GaAl3O6 (R-3)
functional: DFT-r2SCAN
bulk modulus: 251 GPa

rhombohedral RbY₃Pt₈ (R3m)
functional: DFT-PBEsol
bulk modulus: 162 GPa

orthorhombic Gd₃GaO₆ (Cmc2₁)
functional: DFT-r2SCAN
bulk modulus: 145 GPa

tetragonal Mg₆CdZnO₈ (P4/mmm)
functional: DFT-r2SCAN
bulk modulus: 165 GPa

rhombohedral SnGe₃Te₄ (R3m)
functional: r2SCAN+rVV10
bulk modulus: 34 GPa
experimental value: SnGe3Te4 (alloy, R3m): bulk modulus 34 GPa (resonant ultrasound spectroscopy at room temperature)

InSb
functional: DFT-PBEsol
bulk modulus: 43 GPa
experimental value: bulk modulus 46.5 GPa (300 K, from single-crystal elastic constants)

tetragonal CuMg₂GaSe₄ (I4̄2m)
functional: DFT-r2SCAN
bulk modulus: 58 GPa

orthorhombic ZnNiGeO₄ (Imma)
functional: r2SCAN+U
bulk modulus: 201 GPa